Calculated properties

compound  symmetry  theory  formation energy per atom [eV atom⁻¹]  experimental value
KAgPdO2  Cmcm, no. 63  HSE06 hybrid DFT  -0.74  -
KHSO4 (potassium bisulfate)  P21, no. 4  r2SCAN+rVV10  -1.70  KHSO4 (Pbca): formation enthalpy = -1158 kJ/mol (298.15 K)
BaSF  Cmce, no. 64  r2SCAN+rVV10  -2.95  -
CsSmCdTe3  Cmcm  GGA-PBE  -1.11  -
DyPdCd  P-62m, no. 189  GGA-PBE  -0.70  -
NaZnN  Cmme  r2SCAN meta-GGA  -0.09  -
PdAuF5  P-1  HSE06 hybrid DFT  -1.20  -
NiO (nickel oxide)  P63/mmc, no. 194  r2SCAN meta-GGA  -1.10  NiO (Fm-3m): formation enthalpy = -239.7 kJ/mol (298.15 K)
Cu2HgS2  C2/m, no. 12  r2SCAN+rVV10  -0.19  -
CaO (calcium oxide)  I4/mcm, no. 140  r2SCAN meta-GGA  -3.05  CaO (cubic, Fm-3m): formation enthalpy = -635.1 kJ/mol (298 K)
TlAgTe  P4/nmm, no. 129  r2SCAN meta-GGA  -0.25  TlAgTe (Pnma): formation enthalpy = -64 kJ/mol, or -0.22 eV per atom (at 298 K, by electromotive force measurements)
CeRh3Si2  Imma, no. 74  r2SCAN meta-GGA  -1.10  -
CoSe (cobalt(II) selenide)  I4/m, no. 87  GGA-PBEsol  -0.22  CoSe (P63/mmc): formation enthalpy = -14.6 kcal/mol (298 K)
V3Ga  Fm-3m  r2SCAN meta-GGA  -0.28  -
CoFeN  P4mm, no. 99  r2SCAN meta-GGA  0.05  -
AgReO4 (silver perrhenate)  I41/a, no. 88  HSE06 hybrid DFT  -1.25  formation enthalpy = -736.4 kJ/mol